Computed values

triclinic copper manganese oxide (CuMnO2) (P-1), +3% uniaxial deformation along [001] by DFT (PBE) -> lattice constant a 2.867 Å, lattice constant b 3.160 Å, lattice constant c 6.107 Å, density 5.265 g/cm³, mean distance to the nearest neighbour 1.884 Å, shortest distance from Cu to its first shell of neighbours 1.868 Å; vs lab value: CuMnO2 (triclinic distorted delafossite, C-1 setting, P-1): a = 5.575, b = 2.88, c = 5.893 Å (2 K, neutron powder diffraction, on the paper's own axes); unstrained CuMnO2 (crednerite, C2/m): density 5.34 g/cm³
tetragonal cobalt nickel silicide (CoNi4Si10) (I4/mmm), -3% uniaxial deformation along [100] by DFT (PBEsol) -> volume 12.7 Å³ per atom
cubic perovskite BaTiO3 by GW (G0W0 from PBE) -> calculated smallest direct gap 3.211 eV; vs lab value: band gap 3.41 eV (thermal gap from high-temperature equilibrium conductivity (above 600 C), conductivity minimum vs PO2)
rhombohedral Ge1 Sb1 Sc1 Te4 (R3m) by rev-vdW-DF2 -> volume 30.9 Å³ per atom
monoclinic gallium indium oxide (GaInO3) (C2/m), P = 6 GPa by DFT (PBEsol) -> longest distance from In to its first shell of neighbours 2.351 Å, change in volume -3.756 %
CdI2-type MgI2 by DFT-LDA -> bulk modulus 20 GPa
titanium nitride (TiN), lattice parameters set to ZrN values by DFT-LDA (remark: without LO-TO splitting) -> highest zone-center phonon 277 cm⁻¹
NaAgO (I4/mmm), +2% uniaxial strain along [001] by DFT (PBE) -> lowest optical phonon at the zone centre (negative if imaginary) 54.35 cm⁻¹, mean electronic relative permittivity 4.419, long-wavelength refractive index (mean over directions) 2.102
rhombohedral In2CoNiBi2 intermetallic (R3m), +2.25% uniaxial deformation along [0001] by DFT (PBEsol) -> lattice constant a 4.391 Å, lattice constant c 22.73 Å, density 10.04 g/cm³, mean distance to the nearest neighbour 2.672 Å, shortest distance from Ni to its first shell of neighbours 2.673 Å, longest distance from Ni to its first shell of neighbours 3.031 Å
tetragonal Al2 As4 B1 Ga1 (P-42m), under biaxial strain of +1.2% in the (001) plane by DFT-LDA -> calculated smallest direct gap 0.834 eV
FeCo2Sn3 (Cmmm), +1% uniaxial strain along [100], other dimensions held by DFT (PBEsol) -> density of states within about 0.2 eV of the Fermi level 1.062 states/eV per atom, spin polarisation near the Fermi level -56.88 %, largest spin moment on one atom 1.477 μB, energy relative to the unstrained cell 1.180 meV/atom, uniaxial stress, positive in tension 2.301 GPa
orthorhombic Cr1 Ge2 Se3 (Immm) by HSE06 hybrid DFT -> magnetic moment 0.67 μB per atom
trigonal As1 Br1 Cu2 (P3m1) by DFT (PBEsol) -> density 5.952 g/cm³, mean distance to the nearest neighbour 2.322 Å, lattice constant a 3.544 Å, lattice constant c 7.233 Å, mean distance from the Cu site to its first shell of neighbours 2.390 Å
monoclinic TaNbAl6 intermetallic (C2/m), +0.8% uniaxial deformation along [001] by r2SCAN meta-GGA -> lattice constant a 14.31 Å, lattice constant b 3.827 Å, lattice constant c 9.430 Å, density 5.742 g/cm³, mean distance to the nearest neighbour 2.707 Å, shortest distance from Ta to its first shell of neighbours 2.711 Å
rhombohedral yttrium scandium nitride (Y2Sc3N5) (R-3m), under biaxial strain of -4.5% in the (0001) plane by DFT (PBE) -> energy relative to the unstrained cell 72.92 meV/atom, mean in-plane stress, positive in tension -21.51 GPa
rhombohedral scandium bismuth aluminum oxide (ScBi2AlO6) (R3) by DFT (PBEsol) -> calculated band gap 2.90 eV
tetragonal Br4 F1 Na5 (I4/mmm) by SevenNet-0 (machine-learned potential) -> volume 26.9 Å³ per atom
Ge-II by DFT-LDA (remark: doubtful: it includes the strain energy of another functional's geometry) -> energy relative to the lonsdaleite structure 157.5 meV/atom
cadmium oxide (CdO), free-standing 2D crystal by LDA+U (remark: doubtful) -> work function 4.75 eV
monoclinic Hf1 O8 Si2 Sn1 (Pm), under biaxial strain of +3% in the (001) plane by HSE06@PBE -> calculated band gap 4.17 eV
rhombohedral Ge2 Si1 Sn1 (R-3m), under biaxial strain of +2.25% in the (0001) plane by DFT (PBE) -> lattice constant a 4.242 Å, lattice constant c 41.15 Å, density 4.539 g/cm³, mean distance to the nearest neighbour 2.533 Å, shortest distance from Ge to its first shell of neighbours 2.444 Å, longest distance from Ge to its first shell of neighbours 2.677 Å
monoclinic S3 Te2 Zn5 (C2), ε = +3% along [010], all other strain components zero by PET-OMat-S (machine-learned potential) -> energy relative to the unstrained cell 5.065 meV/atom, uniaxial stress, positive in tension 2.260 GPa
trigonal sodium cobalt nickel oxide (Na2CoNiO4) (P-3m1), under biaxial strain of +0.8% in the (0001) plane by DFT (PBEsol) -> magnetic moment 0.13 μB per atom
ScGe2TaS6 (Fm-3m) by DFT (PBE) -> density of states within about 0.2 eV of the Fermi level 0.316 states/eV per atom